Calculated properties

Compound & Space group & Case & observed & Theory & Result \\
\hline
Cu$_4$Nb$_5$Si$_4$ & #87 & - & - & DFT-LDA & formation enthalpy -0.6 eV atom⁻¹ \\
ZnBa$_2$N$_2$ & #139 & - & volume 22.51 Å³/atom (diffraction) & HSE06 hybrid DFT & average volume per atom 22 Å³ per atom \\
CrIn$_7$Cu$_8$Se$_8$S$_8$ & #5 & - & - & HSEsol & formation enthalpy -0.6 eV atom⁻¹ \\
NbHf$_2$C$_2$ & #15 & isolated Pd impurity & - & r2SCAN meta-GGA & enthalpy of solution of Pd substituting for C 3.20 eV; C-site substitutional solution enthalpy of Pd at solute saturation 4.23 eV; ΔV per Pd-for-C substitution 13.3 Å^3 \\
RhGdTe & #216 & - & - & HSE06 hybrid DFT & computed direct band gap 1.07 eV \\
ZnBa$_2$Se$_3$ & #62 & - & - & HSE06 hybrid DFT & computed direct band gap 2.65 eV; computed E$_{gap}$ with SO coupling 2.51 eV \\
YHfAs2 & R-3m & (10-14) surface & - & r2SCAN meta-GGA & E$_{vac}$ − E$_F$ 3.4 eV \\
Ba$_8$Sr$_8$Ga$_{16}$O$_{41}$ & #1 & non-spin-polarized & - & r2SCAN meta-GGA & density 5.31 g cm⁻³ \\